DFT results

NbO6Pb2Ti in P4/mmm by PBEsol -> volume 12.6 Å³/atom
AsNbPTa in Imm2 by LDA -> volume 16.1 Å³/atom
TmHg in Pm-3m by r²SCAN -> volume 25.1 Å³/atom; vs expt.: volume = 23.96 Å³/atom (diffraction)
TeZn, +2.4% isotropic strain within the (001) plane by PBE+D3(BJ) -> volume 29.2 Å³/atom; vs expt.: unstrained TeZn (F-43m): volume = 28.22 Å³/atom (diffraction)
GeSi3 in Fmm2, -1% isotropic strain within the (100) plane by GFN1-xTB (tight binding) -> volume 23.4 Å³/atom
Cd2SeTe in P-4m2 by PET-MAD-S 1.6 (machine-learned potential) -> volume 32.0 Å³/atom
Ge3Pb in P3m1 by r²SCAN -> volume 27.1 Å³/atom
MoW in R-3m, 9 GPa by PBE -> volume 15.9 Å³/atom
GeSi7 in Cm by GFN1-xTB (tight binding) -> volume 22.3 Å³/atom
InGa3As4 in P-43m by PET-MAD-S 1.6 (machine-learned potential) -> volume 24.2 Å³/atom
CNNbTa in R3m by PBE -> volume 11.1 Å³/atom
BrCuIn2Se3 in P1 by PBE -> volume 29.4 Å³/atom
SnSi5C6 in P3m1, at 5 GPa by PBEsol -> volume 11.0 Å³/atom
HfRe3VZr in P63mc, +3% isotropic strain within the (0001) plane by PET-OMat-S (machine-learned potential) -> volume 17.8 Å³/atom
Ga3InO6 in Cm, +1.5% isotropic strain within the (001) plane by SevenNet-0 (machine-learned potential) -> volume 12.1 Å³/atom
zinc-blende GaSb in F-43m by r²SCAN -> volume 28.8 Å³/atom